{"compound": "V2TiO4", "space_group": "Imma", "method": "r2SCAN+U", "largest atomic moment [μB]": 2.09, "magnetisation [T]": 0.45, "lead of parallel spins over the best other order [meV per magnetic atom]": -43}
{"compound": "AlCr3B4", "space_group": "Pmmm", "method": "r2SCAN", "remark": "the magnetic order is undecided", "largest atomic moment [μB]": 1.53, "magnetisation [T]": 0.00, "size of the spin polarisation at Fermi level [%]": 0.00, "lead of parallel spins over the best other order [meV per magnetic atom]": -1}
{"compound": "iron monogermanide", "space_group": "C2/m", "method": "r2SCAN", "largest atomic moment [μB]": 2.56, "magnetisation [T]": 0.94, "size of the spin polarisation at Fermi level [%]": 22, "lead of parallel spins over the best other order [meV per magnetic atom]": 28, "lab value": "ordered moment 0.98 μB (monoclinic (CoGe type), for Fe, 20 K, 2a site, average over incommensurate modulation); FeGe (cubic B20, P213): saturation moment per atom 0.5 μB"}
{"compound": "Cu15Y3Gd2Ba10O35", "space_group": "P2/m", "method": "r2SCAN", "largest atomic moment [μB]": 6.88, "magnetisation [T]": 0.00, "size of the spin polarisation at Fermi level [%]": 0.00}
{"compound": "Ru2Hg2O7", "space_group": "Fd-3m", "method": "r2SCAN", "largest atomic moment [μB]": 1.30, "magnetisation [T]": 0.00, "lead of parallel spins over the best other order [meV per magnetic atom]": -119}
{"compound": "Ga13Fe11O32", "space_group": "P-1", "method": "r2SCAN+U", "remark": "the magnetic order is undecided", "largest atomic moment [μB]": 3.96, "magnetisation [T]": 0.10, "lead of parallel spins over the best other order [meV per magnetic atom]": 0.0}
{"compound": "GeV4S8", "space_group": "F-43m", "method": "HSEsol", "remark": "the magnetic order is undecided", "largest atomic moment [μB]": 1.64, "magnetisation [T]": 0.00, "lab value": "ordered moment 0.5 μB (for V, neutron diffraction)"}
{"compound": "FeMn7", "space_group": "Im-3m", "method": "r2SCAN", "largest atomic moment [μB]": 3.61, "magnetisation [T]": 0.52, "size of the spin polarisation at Fermi level [%]": 32}
{"compound": "Al2Co3Fe", "space_group": "P4/mmm", "method": "r2SCAN", "largest atomic moment [μB]": 3.03, "magnetisation [T]": 0.89, "size of the spin polarisation at Fermi level [%]": 40, "lead of parallel spins over the best other order [meV per magnetic atom]": 21}
{"compound": "V4Ni2O9", "space_group": "Cc", "method": "r2SCAN+U+rVV10", "remark": "the magnetic order is undecided", "largest atomic moment [μB]": 1.65, "magnetisation [T]": 0.16, "lead of parallel spins over the best other order [meV per magnetic atom]": -23}
{"compound": "Pt5Ni4", "space_group": "C2/m", "method": "r2SCAN", "largest atomic moment [μB]": 0.99, "magnetisation [T]": 0.54, "size of the spin polarisation at Fermi level [%]": 70, "lead of parallel spins over the best other order [meV per magnetic atom]": 52.6}
{"compound": "Al2Mn3Ge", "space_group": "Cmmm", "method": "r2SCAN", "largest atomic moment [μB]": 3.24, "magnetisation [T]": 0.00, "size of the spin polarisation at Fermi level [%]": 0.00, "lead of parallel spins over the best other order [meV per magnetic atom]": -74}